{"compound": "Hf2Ti3N4", "space_group": "P-3m1", "method": "r2SCAN", "cell volume per atom [A^3/atom]": 11.5}
{"compound": "Sr2Gd2O5", "space_group": "C2/m", "method": "r2SCAN", "cell volume per atom [A^3/atom]": 17.3}
{"compound": "Cu2Mg2ZnO5", "space_group": "C2/m", "method": "r2SCAN", "cell volume per atom [A^3/atom]": 9.7}
{"compound": "TlInSe2", "space_group": "I4/mcm", "method": "HSE06+D3", "cell volume per atom [A^3/atom]": 26.6, "experimental value": "volume = 27.90 Å³/atom (diffraction)"}